First-principles data

When an As atom occupying a S lattice site (As$_\text{S}$) (site 1 of 2) in TaS$_2$ (space group R$\bar{3}$m) (substitution level 1/16) is calculated with LDA, the near-Fermi-level density of states (DOS, window half-width ≈ 0.4 eV) is 0.449 states/eV per atom. When an ultrathin sheet of Bi$_2$Sb$_2$S$_3$Te$_2$Se (space group Cm) (1 ML) is calculated with RPBE+D3 (remark: doubtful), the valence band maximum below the vacuum level is 4.8 eV. We ran r²SCAN on In5P4As (space group R3m) and found that its m$_h$* (harmonic average over directions) is 0.150 m_0. We ran MACE-MPA-0 (machine-learned potential) on InTe (space group I4/mcm) and found that its volume per atom is 34 Å³ per atom. In experiments on InTe (Fm-3m), the volume is 29.22 Å³/atom (diffraction). When BaMg2Pb2 (space group P4/nmm) is calculated with PET-OMat-S (machine-learned potential), the volume per atom is 31 Å³ per atom. As measured, it has a volume of 30.27 Å³/atom (diffraction). We ran PBE0@PBE on a neutral S vacancy (site 1 of 4) in 8H-ZnS (space group P63mc) (48-atom cell) and found that its computed largest energy gap near the Fermi level is 3.600 eV and its computed energy gap between occupied and unoccupied states is 3.600 eV. Experiment gives undoped ZnS (8H, P63mc) a band gap of 3.83 eV. When TiYGe (space group P4/nmm) is calculated with optB88-vdW, the near-Fermi-level density of states (DOS, window half-width ≈ 0.4 eV) is 1.053 states/eV per atom. When a neutral H vacancy (V$_\text{H}$) (site 1 of 2) in NaH$_6$TeO$_6$F (space group R3) (30-site supercell, all Δμ = 0 relative to the elemental phases) is calculated with LDA (remark: doubtful: it includes the strain energy of another functional's geometry), the defect formation enthalpy ΔH$_f$ is 3.7 eV. We ran optB88-vdW on the (11$\bar{2}$0) GaAl$_2$P$_2$As surface (space group P3m1) (film thickness 3.9 Å) and found that its CBM depth below vacuum is 3.8 eV. We ran PBE on the (11$\bar{2}$0) TiKSe$_2$ surface (space group R3m) (film thickness 7.5 Å) and found that its valence band maximum below the vacuum level is 2.3 eV. When a Cd atom occupying an Al lattice site (Cd$_\text{Al}$) in Ga$_2$AlInSb$_4$ (space group Pmm2) (substitution level 1/4) is calculated with PBE, the a is 4.480 Å, the cell length b is 8.954 Å, the c-axis lattice parameter is 6.358 Å, the mean dopant–neighbour distance over the 4 closest atoms is 2.799 Å and the relative change in volume per atom is 0.811 %. We ran LDA on GaSb (space group I$\bar{4}$m2) and found that its near-Fermi-level density of states (DOS, window half-width ≈ 0.4 eV) is 0.399 states/eV per atom. When 4H-Ge is calculated with r²SCAN, the volume per atom is 23 Å³ per atom. Experimentally, Ge (Fd-3m) has a volume of 22.64 Å³/atom (298 K, diffraction). When a H atom occupying an O lattice site (H$_\text{O}$) (next to 3 Mg and 3 Zn) in ZnMg$_3$O$_4$ (space group R$\bar{3}$m) (substitution level 1/16) is calculated with PBEsol, the a is 3.006 Å, the c-axis lattice parameter is 29.46 Å, the mean dopant–neighbour distance over the 6 closest atoms is 2.186 Å and the relative change in volume per atom is 1.748 %. We ran MACE-MPA-0 (machine-learned potential) on a Ni atom occupying an Ir lattice site (Ni$_\text{Ir}$) in PdIr$_2$ (space group I4/mmm) (1-in-18 doping, with -0.8% equibiaxial strain parallel to (001)) and found that its substitution energy E$_{sub}$ is -0.2 eV. When the (010) PtHfSi$_2$ surface (space group Pmc2$_1$) (film thickness 6.8 Å) is calculated with PBE, the specific surface energy is 2.4 J/m². When a neutral Te-on-Se antisite defect (Te$_\text{Se}$) (site 1 of 4) in Mo$_4$S$_3$Se$_4$Te (space group Pm) (24-site supercell, all Δμ = 0 relative to the elemental phases) is calculated with LDA (remark: doubtful: it includes the strain energy of another functional's geometry), the defect formation enthalpy ΔH$_f$ is 0.9 eV. We ran RPBE on the (110) surface of stishovite (SiO2) (space group P42/mnm) (12.0 Å film) (remark: doubtful: it includes the strain energy of another functional's geometry) and found that its specific surface energy is 0.8 J/m². As measured, SiO2 (phase not stated) has a mean surface energy of 0.287 J/m². We ran r²SCAN on a neutral Mo vacancy (V$_\text{Mo}$) (site 1 of 2) in MoN (space group P6$_3$/mmc) (32-atom simulation cell) and found that its average nearest-neighbor outward relaxation at the defect site is 0.050 Å and its maximum host-atom displacement is 0.188 Å. We ran AM05 on Sn$_2$Ge$_3$SiN$_8$ (space group Pm) and found that its formation enthalpy is -0.1 eV atom⁻¹. We ran LDA on Li$_4$C$_2$PN$_3$ (space group Amm2) (remark: doubtful: it includes the strain energy of another functional's geometry) and found that its mixing energy relative to Li$_2$CN$_2$ and Li$_2$CP$_2$ in the I4/mmm structure is 54.21 meV atom⁻¹. We ran PBE on the (010) surface of Sc2InN3 (space group Immm) (4.5 Å film) (remark: doubtful: it includes the strain energy of another functional's geometry) and found that its specific surface energy is 0.9 J/m². When the (110) surface of AgInS2 (space group Pna21) (10.6 Å film) is calculated with HSE06@PBE, the computed E$_g$ is 1.8 eV. Experimentally, bulk AgInS2 (Pna21) has a band gap of 1.94 eV (powder, diffuse reflectance). When VTiTa$_2$O$_8$ (space group Cm) is calculated with PBEsol, the volume per atom is 13 Å³ per atom.